DFT results

HfSeTe (P3m1, No. 156), P = 2 GPa by PBE+rVV10L → calculated band gap 0.00 eV
TaNb5N6 (P-62m), +0.8% biaxial strain in the (0001) plane by CHGNet 0.3.0 (machine-learned potential) → energy relative to the unstrained cell 0.637 meV/atom, mean in-plane stress, positive in tension 1.195 GPa
TiSiO4 (Cmmm) by MS2 → volume 9.2 Å³ per atom
MgHfB₄ (Pmmm, No. 47) by SevenNet-0 (machine-learned potential) → shear modulus (Hill average) 90.66 GPa, Young's modulus (Hill average) 233.6 GPa
Ga₃AlP₃As (Cm, No. 8), +3% biaxial strain parallel to (001) by PET-OMat-S+D3(BJ) (machine-learned potential) → volume 21.6 Å³ per atom
TiReSe₄ (P6̄m2, No. 187) by PBE → density of states within about 0.2 eV of the Fermi level 0.703 states/eV per atom, spin polarisation near the Fermi level 11.76 %, largest spin moment on one atom 0.178 μB
wurtzite aluminum nitride by PET-MAD-S 1.6 (machine-learned potential) → elastic constant C44 117.8 GPa, Poisson's ratio (Hill average) 0.230, Vickers hardness (empirical estimate) 19.16 GPa, longitudinal speed of sound in a polycrystal 10.52 km/s, transverse speed of sound in a polycrystal 6.229 km/s, elastic Debye temperature 940.9 K [experiment: C44 = 118 GPa (hexagonal, single crystal, 298 K), Poisson's ratio = 0.239 (wurtzite), Knoop hardness = 11.77 GPa (wurtzite, 300 K), longitudinal speed of sound = 10800 m/s, transverse speed of sound = 6360 m/s, Debye temperature = 1000 K (calorimetric, Debye fit to Cp over wide temperature range)]
ordered In₀.₅Ga₀.₅P (R3m, No. 160), +2% biaxial strain parallel to (0001), zero out-of-plane strain by vdW-DF-cx → calculated smallest direct gap 0.460 eV [experiment: unstrained In0.5Ga0.5P (alloy, F-43m): band gap = 1.9 eV (298 K, direct, random alloy (disordered Ga/In))]
ordered Zr₀.₇₅Hf₀.₂₅ (Pm3̄m, No. 221) by PET-OMat-S (machine-learned potential) → volume 23.0 Å³ per atom
Nb2Se3 (P21/m), -0.5% biaxial strain in the (001) plane by r2SCAN → volume 20.5 Å³ per atom [experiment: unstrained Nb2Se3 (P21/m): volume = 20.02 Å³/atom (diffraction)]
CrI2 (P21) by r2SCAN+D3(BJ) → lattice constant a 3.909 Å, lattice constant b 13.57 Å, lattice constant c 4.234 Å, density 5.082 g/cm³, mean distance to the nearest neighbour 2.742 Å, β of the conventional cell 117.2 ° [experiment: CrI2 (monoclinic, C2/m): density = 5.196 g/cm³]
ordered Mg₀.₅Zn₀.₅O (P3m1, No. 156) by LDA (remark: doubtful: it includes the strain energy of another functional's geometry) → energy of formation -2.29 eV per atom
Pb2ZrTiO6 (P4mm) by HSE06 → calculated smallest direct gap 4.033 eV
2H-CuScO2 (P63/mmc) by MACE-MPA-0 (machine-learned potential) → shear modulus (Hill average) 40.79 GPa, Young's modulus (Hill average) 111.5 GPa, elastic constant C11 212.1 GPa, elastic constant C12 73.66 GPa, elastic constant C13 95.67 GPa, elastic constant C33 334.2 GPa
TiTaNbMo₃ (Cmm2, No. 35) by PET-OMat-S (machine-learned potential) → volume 16.6 Å³ per atom
manganese silicon nitride (MnSiN₂) (Pna2₁, No. 33), ferromagnetic by vdW-DF-cx (remark: doubtful: it includes the strain energy of another functional's geometry) → energy of formation -0.84 eV per atom